Calculated properties

Crystal  Space group  Method  Result  lab value
WTeO<sub>6</sub>  No. 148  r2SCAN+U  mass density 6.96 g cm⁻³; E<sub>hull</sub> (compound itself excluded from the hull) 19 meV atom⁻¹  -
Mn2FeCr5N8  P4/mmm  DFT (r2SCAN)  B<sub>0</sub> 249 GPa  -
HfGe<sub>2</sub>  No. 115  DFT (r2SCAN)  atomic volume 18.1 Å³/atom  HfGe2 (Cmcm): volume = 18.03 Å³/atom (diffraction)
LiBa<sub>24</sub>Sb<sub>6</sub>I<sub>29</sub>  No. 8  HSEsol  theoretical fundamental gap including spin–orbit effects 0.43 eV; mass density 4.37 g cm⁻³; E<sub>hull</sub> (compound itself excluded from the hull) 37 meV atom⁻¹  -
MoZn<sub>4</sub>In<sub>8</sub>Sn<sub>3</sub>Sb<sub>15</sub>Te  No. 6  a learned potential, on a structure that the potential relaxed and DFT didn't  MLIP-relaxed volume (no DFT relaxation) 31.11 Å³/atom; energy of formation ΔE<sub>f</sub> from a machine-learned interatomic potential at the geometry optimized with that potential rather than DFT -0.056 eV/atom; machine-learned force field energy above the hull of competing phases (MLFF-optimised geometry, not optimised by DFT) 121 meV atom⁻¹  -
ordered Ge<sub>0.5</sub>Si<sub>0.5</sub>  No. 119  DFT (r2SCAN)  B<sub>0</sub> 84 GPa  -
ThO(CO<sub>3</sub>)  No. 190  r2SCAN+rVV10  E<sub>form</sub> -2.90 eV/atom  -
MgGeP<sub>2</sub>  No. 29  hybrid DFT (HSE06)  theoretical smallest direct gap 2.18 eV  MgGeP2 (sphalerite, F-43m): band gap = 2.0 eV